According to TM, a Sn-on-Nb substitution in NbVO5 (Pnma, orthorhombic) (1 out of 4) has a theoretical widest gap near the Fermi level of 2.234 eV and a theoretical gap between filled and empty levels of 0.000 eV.
At the PBEsol+D3(BJ) level, a neutral P monovacancy in ordered CsMg0.5Cd0.5P (P-4m2, tetragonal) (24-site supercell) (remark: doubtful: the run may have ended in a false, metastable or unconverged electronic or spin state) shows a theoretical widest gap near the Fermi level of 0.443 eV.
At the MGGAC level, neutral antisite Al on the Cd sublattice in CdAl2Te4 (P-42m, tetragonal) (28-site supercell) shows a theoretical widest gap near the Fermi level of 2.423 eV and a theoretical gap between filled and empty levels of 0.000 eV.
According to OFR2, a neutral Cd vacancy (site 3 of 7) in Cd7HgS4Se4 (P1) (32-atom cell) has a theoretical widest gap near the Fermi level of 0.838 eV and a theoretical gap between filled and empty levels of 0.000 eV.
Experiment gives undoped Cu2ZnSnSe4 (I-4) a band gap of 0.98 eV (powder, diffuse reflectance). According to DFT-HSE06, a Cd-on-Cu substitution (site 1 of 2) in kesterite Cu2ZnSnSe4 (I-4, tetragonal) (doped with 25% cadmium) has a theoretical widest gap near the Fermi level of 0.443 eV and a theoretical gap between filled and empty levels of 0.000 eV.
At the HISS level, Y2H2ClI3 (P3m1) shows a theoretical widest gap near the Fermi level of 4.332 eV and a theoretical gap between filled and empty levels of 4.332 eV.
At the DD-RSH-CAM level, Al substituting for Ga in Ag2GaBSe4 (I-4) (1 in 4) shows a theoretical widest gap near the Fermi level of 2.189 eV and a theoretical gap between filled and empty levels of 2.189 eV.
According to DD-r2SCANH, triclinic La2W2O9 has a theoretical widest gap near the Fermi level of 5.297 eV and a theoretical gap between filled and empty levels of 5.297 eV.
According to HSE12, a neutral Br monovacancy in Cs4H3Br (Pmmm, orthorhombic) (32-site supercell) has a theoretical widest gap near the Fermi level of 2.336 eV, a theoretical gap between filled and empty levels of 0.885 eV, a net spin moment of the cell of 1 μB and a largest spin moment on one atom of 0.027 μB.
According to rev-vdW-DF2, a C-on-N substitution (site 4 of 6) in AlB2N3 (Pm, monoclinic) (1 out of 36) has a theoretical widest gap near the Fermi level of 2.598 eV and a theoretical gap between filled and empty levels of 0.366 eV.
According to DFT-HSE06, a P-on-As substitution in tilasite (CaMgAsO4F) (1 out of 4) has a theoretical widest gap near the Fermi level of 6.475 eV and a theoretical gap between filled and empty levels of 6.475 eV.
According to DFT-HSE06, a Sn-on-Cu substitution in chalcopyrite-type CuPN2 (1 out of 8) has a theoretical widest gap near the Fermi level of 1.214 eV and a theoretical gap between filled and empty levels of 0.000 eV.